[r²SCAN] orthorhombic Cu2ZnTiTe4 (Pmn21, orthorhombic): formation energy = -0.4 eV per atom
[r2SCAN+rVV10] B19 AuCd (Pmma, orthorhombic): formation energy = -0.2 eV per atom; vs experiment: AuCd (Pm-3m): formation enthalpy -37.8 kJ/mol, or -0.196 eV/atom
[optB86b-vdW] rhombohedral Bi2TeI (R-3m, rhombohedral): formation energy = -0.2 eV per atom
[r²SCAN] tetragonal Ni6SnSe2 (I4mm, tetragonal): formation energy = -0.2 eV per atom
[r2SCAN+rVV10] rhombohedral HgIn (R-3m, rhombohedral): formation energy = 0.0 eV per atom
[r²SCAN] Ag3VO4 (Pmn21): formation energy = -1.2 eV per atom
[r²SCAN] trigonal CdIn2S4 (cadmium indium sulfide) (P-3m1, trigonal): formation energy = -0.7 eV per atom
[r2SCAN+rVV10] SnBO2F (C2): formation energy = -2.2 eV per atom